compound & space group & system & theory & result & measured \\
\hline
Mn3CoLi2O8 & R3m, no. 160 & ε_biax = -0.5% in the (0001) plane & DFT (PBEsol) & maximum site-projected spin moment 2.362 Bohr magnetons; ΔE vs. the undeformed cell 0.528 meV/atom; average in-plane stress (σxx + σyy)/2 (tensile > 0) -1.654 GPa & - \\
NiClI & - & two-dimensional (2D) nanosheet, +0.5% in-plane biaxial strain & HSE03 & maximum site-projected spin moment 1.533 Bohr magnetons & - \\
YGdO3 & P3m1, no. 156 & at the lattice parameters of LaYO3 & hybrid DFT (HSE06) & maximum site-projected spin moment 6.850 Bohr magnetons & - \\
LuYCe2O6 & P3m1, no. 156 & - & DFT (PBE) & maximum site-projected spin moment 0.833 Bohr magnetons & - \\
NiCrNa2O4 & Imma, no. 74 & - & PBE+U & maximum site-projected spin moment 2.330 Bohr magnetons & - \\
VGaCs4As4 & I222, no. 23 & -3.6% (010) biaxial strain, out-of-plane dimension fixed & DFT (PBEsol) & maximum site-projected spin moment 0.000 Bohr magnetons; ΔE vs. the undeformed cell 16.47 meV/atom; average in-plane stress (σxx + σyy)/2 (tensile > 0) -2.298 GPa & - \\
CdCl2-type nickel chloride & - & at a pressure of 4.5 GPa & DFT (r2SCAN) & maximum site-projected spin moment 1.578 Bohr magnetons & NiCl2 (CdCl2 type, R-3m) at ambient pressure: ordered moment = 2.11 μB (for Ni) \\
VLi2O3 & Cc, no. 9 & alternating spin-up and spin-down (100) planes & PBE+U & maximum site-projected spin moment 0.992 Bohr magnetons & - \\
Sn4Cr3Y4Li & P63mc, no. 186 & - & DFT (PBE) & maximum site-projected spin moment 3.610 Bohr magnetons & - \\
Mn2SSe & R-3m & +4.5% biaxial strain in the (0001) plane, other dimensions held & DFT (PBEsol) & maximum site-projected spin moment 4.045 Bohr magnetons; ΔE vs. the undeformed cell 34.00 meV/atom; average in-plane stress (σxx + σyy)/2 (tensile > 0) 6.995 GPa & - \\
WVO5 & Pmn21, no. 31 & - & DFT (r2SCAN) & maximum site-projected spin moment 0.932 Bohr magnetons & - \\
AgCrS2 & R3m & - & DFT (PBEsol) & maximum site-projected spin moment 2.599 Bohr magnetons & ordered moment = 2.66 μB (for Cr, 1.5 K, neutron powder diffraction) \\